Compound, Space group, System, experiment, Theory, Remark, Result
Co3Pd, Imm2, -3% uniaxial strain along [100], -, PBEsol, -, a 2.491 Å; lattice parameter b 8.242 Å; length of lattice vector c 4.444 Å; density 10.31 g/cm^3; mean NN distance 2.478 Å; minimum first-shell distance around Pd 2.491 Å
Ga3AlN4, Cm, -1.2% uniaxial strain along [001], -, GFN1-xTB (tight binding), -, E_strain 0.831 meV/atom; uniaxial stress (tension positive) -1.726 GPa
MoWZr2N4, Cm, +1% biaxial strain in the (001) plane, -, r2SCAN, -, a 12.84 Å; lattice parameter b 3.021 Å; length of lattice vector c 5.098 Å; density 9.518 g/cm^3; mean NN distance 2.212 Å; minimum first-shell distance around Zr 2.244 Å
PbSi2C3, P6_3mc, +1.5% biaxial strain in the (11-20) plane, -, PBEsol, -, out-of-plane strain normal to (11-20) -0.600 %
GaIn3PSb2As, Pm, -, -, PET-OMat-S (machine-learned potential), without LO-TO splitting, maximum zone-center phonon frequency (no LO-TO splitting) 300 cm-1
CoNi3Si8, Pm-3m, -, -, PBE, -, average volume per atom 13.2 Å³/atom
Sn3Ge3N8, R3, -2.4% biaxial strain in the (0001) plane, -, HSE06@PBE, -, theoretical energy band gap 2.07 eV
HfTiO4 (hafnium titanate), P-4m2, -, "HfTiO4 (orthorhombic, Pbcn): optical gap 3.42 eV (nanostructure, nanocrystalline sputtered film, allowed indirect transition, optical transmission)", GW (G0W0 from LDA), -, theoretical energy band gap 4.00 eV
cubic BZO, -, started as P4mm, "smallest direct gap 4.89 eV (cubic perovskite, UV-visible transmittance)", GW (G0W0 from PBE), -, theoretical Eg^dir 4.852 eV
PbHf2SiO8, P2, on the lattice of SnHf2SiO8, -, PBE, doubtful, directionally averaged hole effective mass (harmonic mean) 1.771 m_0
ZnSnO3 (zinc metastannate), R32, -, -, PBE+D3, -, electron effective mass m* 0.19 m_0
Al2PBi, R3m, -, -, PBE, -, density 4.609 g/cm^3; mean NN distance 2.492 Å; a 4.201 Å; length of lattice vector c 20.79 Å; average of the 4 shortest interatomic distances from the Bi site 2.692 Å
AuPt, R-3m, -, -, PET-OMAD-S (machine-learned potential), -, second-order elastic constant C44 19.04 GPa; ν (Hill average) 0.417; vL (polycrystal) 3.630 km/s; polycrystalline transverse sound velocity 1.373 km/s; Debye temperature (elastic) 184.4 K
RhHfSi, P-62m, -, -, PBEsol, -, DOS within ~0.2 eV of EF 0.602 states/eV per atom
W3Ta, Ama2, +1.5% uniaxial strain along [001], -, PET-OMat-S (machine-learned potential), -, E_strain 2.807 meV/atom; uniaxial stress (tension positive) 3.562 GPa
Co6HfZr2Si6, C2/m, -, -, r2SCAN, -, average volume per atom 13.2 Å³/atom
TiGeO4, F-43m, -, -, BLYP, -, average volume per atom 23.8 Å³/atom
CdMgO2, P4/nmm, -, -, rev-vdW-DF2, -, density 6.016 g/cm^3; mean NN distance 2.126 Å; a 3.214 Å; length of lattice vector c 9.017 Å; average of the 4 shortest interatomic distances from the Mg site 2.184 Å
TbCuIn, P-62m, "-2.25% biaxial strain in the (0001) plane, other dimensions held", -, PBEsol, -, DOS within ~0.2 eV of EF 2.809 states/eV per atom; degree of spin polarisation around EF -81.69 %; largest single-site spin moment (m_max) 5.915 Bohr magnetons; E_strain 11.76 meV/atom; mean in-plane stress (negative in compression) -4.291 GPa
GaAuLi2, F-43m, -, volume 14.81 Å³/atom (diffraction), MS2, -, average volume per atom 14.5 Å³/atom
zincblende gallium(III) nitride, -, -, GaN (P63mc): volume 11.52 Å³/atom (diffraction), LDA, -, average volume per atom 11.1 Å³/atom
Ga7AlP3As5, Cm, +1.5% uniaxial strain along [001], -, GFN1-xTB (tight binding), -, average volume per atom 23.3 Å³/atom
Cu7AgO4, P2/m, -, -, r2SCAN+rVV10, -, ΔHf -0.48 eV per atom
MoVSe4, Pc, -, -, PBE, doubtful: it includes the strain energy of another functional's geometry, ΔHf -0.30 eV per atom
V2N (divanadium nitride), I4_1/amd, +2.25% shear strain between [110] and [001], -, PBEsol, -, mean NN distance 1.928 Å; minimum first-shell distance around N 1.928 Å; maximum distance from N to its first-shell neighbors 1.985 Å
NbHf3O8, Pm-3m, -1.5% biaxial strain in the (001) plane, -, r2SCAN, -, average volume per atom 10.3 Å³/atom
NiAg2Al3, P4/mmm, -0.75% biaxial strain in the (001) plane, -, PET-OMat-S (machine-learned potential), -, E_strain 0.415 meV/atom; mean in-plane stress (negative in compression) -0.543 GPa
BaSrTi2O6 (BST50), Fm-3m, +1.5% uniaxial strain along [111], -, PBEsol, -, a 7.898 Å; density 5.619 g/cm^3; mean NN distance 2.135 Å; minimum first-shell distance around Sr 2.775 Å; maximum distance from Sr to its first-shell neighbors 2.809 Å; mean transverse normal strain -0.338 %
HfSSe, -, "2D sheet, +2.4% biaxial strain in its plane", -, PBEsol, -, electron affinity 5.13 eV
CaCu5-type Co5Y, -, -, -, WC, -, theoretical energy band gap 0.00 eV
Rb6GaAlO6, Cm, -3.6% biaxial strain in the (001) plane, -, PBE, -, E_strain 7.465 meV/atom; mean in-plane stress (negative in compression) -1.495 GPa
cubic double perovskite cesium silver indium bromide, -, at 1.5 GPa, "Cs2AgInBr6 (Fm-3m) at ambient pressure: optical gap 2.36 eV (powder, diffuse reflectance)", PBE0, -, theoretical Eg^dir 1.841 eV